Simulation summary

Heusler TaNi2Ga; PBEsol (remark: without LO-TO splitting); top optical phonon 198 cm⁻¹
O3-NaRhO2 (R-3m), -4.5% biaxial strain in the (0001) plane; PBEsol (remark: doubtful); hole mass (harmonic mean over directions) 2.796 m_e
yuanjiangite (AuSn), +1.6% biaxial strain parallel to (11-20); PBEsol; volume 22.8 Å³ per atom [measured: unstrained AuSn (P63/mmc): volume = 22.35 Å³/atom (diffraction)]
CuAu-ordered GaAlN2 (P-4m2); PBEsol on HSE06 bands+SOC; electron mobility at 300 K (mean over directions) 944.1 cm²/(V s); electron mobility at 300 K (in the basal plane) 1008 cm²/(V s); electron mobility at 300 K (along c) 816.6 cm²/(V s); hole mobility at 300 K (mean over directions) 63.26 cm²/(V s); hole mobility at 300 K (in the basal plane) 67.36 cm²/(V s); hole mobility at 300 K (along c) 55.06 cm²/(V s) [measured: Al0.5Ga0.5N (alloy, P63mc): electron mobility = 33.6 cm²/(V s) (film, doped, 1.4e+18 carriers per cm³, 295 K, Hall mobility, van der Pauw Hall effect); Al0.5Ga0.5N (alloy, wurtzite, P63mc): hole mobility = 2.7 cm²/(V s) (film, 2.2e+17 carriers per cm³, p-type, Mg-doped, on AlN/sapphire template)]
ZrPtGe (F-43m); PBEsol; lowest optical phonon at the zone centre (negative if imaginary) 177.8 cm⁻¹; mean electronic relative permittivity 17.23; long-wavelength refractive index (mean over directions) 4.151; birefringence (extraordinary less ordinary index) 0.000
fluorite-type LuH2 (Fm-3m); PBE (remark: doubtful); density of states within about 0.4 eV of the Fermi level 0.181 states/eV per atom
Zr2Ni (I4/mcm), uniaxially strained by +1.2% along [100]; PBEsol; volume 17.7 Å³ per atom [measured: unstrained Zr2Ni (I4/mcm): volume = 18.32 Å³/atom (diffraction)]
B2 ZrRu (Pm-3m), at 8 GPa; PBE; density of states within about 0.2 eV of the Fermi level 0.306 states/eV per atom; mean Fermi velocity 7.025 10⁵ m/s; Drude plasma energy (mean over directions) 5.014 eV; resistivity times mean free path, ρλ (mean over directions) 15.42 10⁻¹⁶ Ω m²